Computed values

L12 PtNi3 (space group Pm-3m), +2% biaxial strain in the (110) plane, other dimensions held by AM05 → net magnetic moment 0.6 μB per atom [lab value: unstrained PtNi3 (Cu3Au type, Pm-3m): saturation moment per atom 0.415 μB (0 K, ordered state)]
orthorhombic Ti₄Co₃Cu (space group Pmmm, #47), sheared by +4.5% between the [100] and [010] axes by PBEsol+SOC (remark: doubtful: the result may owe much to the strain of another method's geometry) → net magnetic moment 0.2 μB per atom
tetragonal BaMn₂Sn₂ (space group I4/mmm, #139), sheared by +0.75% between the [100] and [001] axes by optB86b-vdW → net magnetic moment 0.0 μB per atom
tetragonal MnFe₂ZnN (space group P4/mmm, #123) by vdW-DF-C09 → net magnetic moment 1.3 μB per atom
trigonal RbNiSbF₆ (space group P3, #143) by LDA → net magnetic moment 0.2 μB per atom
rhombohedral Ni₂Ag₃ (space group R-3m, #166) by r2SCAN (remark: doubtful) → net magnetic moment 0.3 μB per atom
cubic YMnF₆ (space group Fm-3m, #225) by r²SCAN+SOC → net magnetic moment 0.5 μB per atom
MgPd3Co2 (space group P-3m1) by PBEsol+SOC → net magnetic moment 0.7 μB per atom
cubic HfMnCuRh (space group F-43m, #216) by PBEsol → net magnetic moment 1.0 μB per atom
hexagonal CsVI₃ (space group P6₃/mmc, #194) by B3LYP (remark: not the ground state) → net magnetic moment 0.6 μB per atom
1T-CrTe₂ by LDA (VWN) → net magnetic moment 0.8 μB per atom [lab value: saturation moment per atom 0.7 μB (magnetisation)]
tetragonal FeCo₂NiN (space group P4/mmm, #123), in the unit cell of FeCo₂PdN by TM → net magnetic moment 1.3 μB per atom
Ca2VO3 (space group Immm), -0.8% uniaxial strain along [010] by PBEsol → net magnetic moment 0.0 μB per atom
triclinic CuAgSe₄O₁₀ (space group P-1, #2) by HLE16 → net magnetic moment 0.0 μB per atom
ZrTaFe2 (space group P4/mmm) by HISS → net magnetic moment 0.9 μB per atom
tetragonal GdCuMnGe₂ (space group I-4m2, #119), -2.4% equibiaxial strain in (100) by MVS → net magnetic moment 2.2 μB per atom